We ran r²SCAN on NaLaOsH6 (space group F-43m) and found that its mean atomic volume is 11 Å³ per atom. When TaWC2 (space group P63/mmc) is calculated with r²SCAN, the mean atomic volume is 11 Å³ per atom. When K$_{2}$Al$_{2}$Sb$_{2}$O$_{7}$ (space group P$\bar{3}$m1) is calculated with PBE, the mean atomic volume is 18 Å³ per atom. Measurements on it find a volume of 17.00 Å³/atom (293 K, diffraction). We ran r²SCAN on W$_{2}$CoP$_{2}$ (space group P$\bar{4}$m2) and found that its mean atomic volume is 13 Å³ per atom. We ran r²SCAN+U+rVV10 on CrRuBr$_{6}$ (space group P$\bar{6}$2m) and found that its mean atomic volume is 27 Å³ per atom. When ZrTiAl2 (space group P4/mmm) is calculated with r²SCAN, the mean atomic volume is 18 Å³ per atom. We ran LAK on Mg2BeP2 (space group P-4m2) and found that its mean atomic volume is 18 Å³ per atom. When tetragonal BaTiO$_{3}$ (space group P4mm) is calculated with r²SCAN, the mean atomic volume is 13 Å³ per atom. Experimentally, BaTiO3 (P4mm) has a volume of 12.81 Å³/atom (298 K, diffraction). We ran r²SCAN+rVV10 on FeCoSi (space group P3m1) and found that its mean atomic volume is 11 Å³ per atom. We ran r²SCAN+rVV10 on Ba$_{2}$Pb (space group Fm$\bar{3}$m) and found that its mean atomic volume is 50 Å³ per atom. When KCuZrTe$_{3}$ (space group Cmcm) is calculated with PBE, the mean atomic volume is 30 Å³ per atom. When MoTe$_{3}$ (space group Cmcm) is calculated with rev-vdW-DF2, the mean atomic volume is 25 Å³ per atom. When Sc₂Rh₅CuB₂ (scandium rhodium copper boride) (space group P4/mbm, No. 127) is calculated with r²SCAN, the mean atomic volume is 13 Å³ per atom. When MnF$_{4}$ (space group P$\bar{1}$) is calculated with r²SCAN+U, the mean atomic volume is 12 Å³ per atom. When Sr$_{2}$Cd(CN)$_{6}$ (space group C2) is calculated with r²SCAN, the mean atomic volume is 20 Å³ per atom. When Th$_{3}$UO$_{8}$ (space group R$\bar{3}$m) is calculated with r²SCAN+U, the mean atomic volume is 14 Å³ per atom. When CsNaMn$_{2}$As$_{2}$ (space group P4/nmm) is calculated with r²SCAN+rVV10, the mean atomic volume is 26 Å³ per atom. When La$_{2}$Co$_{3}$Si$_{5}$ (space group Ibam) (treated as non-magnetic) is calculated with r²SCAN, the mean atomic volume is 16 Å³ per atom. We ran r²SCAN on CuAlSnS$_{4}$ (space group I$\bar{4}$) and found that its mean atomic volume is 22 Å³ per atom. When Li$_{2}$BaAg$_{2}$ (space group P4/nmm) is calculated with r²SCAN+rVV10, the mean atomic volume is 27 Å³ per atom. We ran r²SCAN on Cs$_{2}$ZrF$_{6}$ (space group R$\bar{3}$m) and found that its mean atomic volume is 21 Å³ per atom. Measurements on Cs2ZrF6 (P-3m1) find a volume of 19.81 Å³/atom (diffraction). When TlTaO3 (space group P4mm) is calculated with r²SCAN, the mean atomic volume is 16 Å³ per atom. When BaMgI4 (space group P21/c) is calculated with HSEsol, the mean atomic volume is 42 Å³ per atom. We ran PBE on TaW$_{4}$IrB$_{2}$ (space group I4/mcm) and found that its mean atomic volume is 14 Å³ per atom. When CdI2-type TiBr$_{2}$ is calculated with rev-vdW-DF2, the mean atomic volume is 24 Å³ per atom. When BiTeBr (space group P3m1) is calculated with r²SCAN+D3, the mean atomic volume is 35 Å³ per atom. When CuV$_{3}$S$_{6}$ (space group R3) is calculated with r²SCAN, the mean atomic volume is 18 Å³ per atom. When Zr$_{2}$As (space group P6$_{3}$/mmc) is calculated with r²SCAN, the mean atomic volume is 19 Å³ per atom. We ran r²SCAN on PaCo$_{2}$Si$_{2}$ (space group I4/mmm) and found that its mean atomic volume is 14 Å³ per atom. When NaSi$_{2}$N$_{3}$ (space group Cmc2$_{1}$) is calculated with r²SCAN, the mean atomic volume is 11 Å³ per atom. Experimentally, it has a volume of 10.59 Å³/atom (293 K, diffraction). We ran r²SCAN+rVV10 on AgAlS$_{2}$ (space group P3m1) and found that its mean atomic volume is 18 Å³ per atom. Experimentally, it has a volume of 18.14 Å³/atom (diffraction). We ran r²SCAN on PdGeF$_{6}$ (space group R$\bar{3}$) and found that its mean atomic volume is 12 Å³ per atom.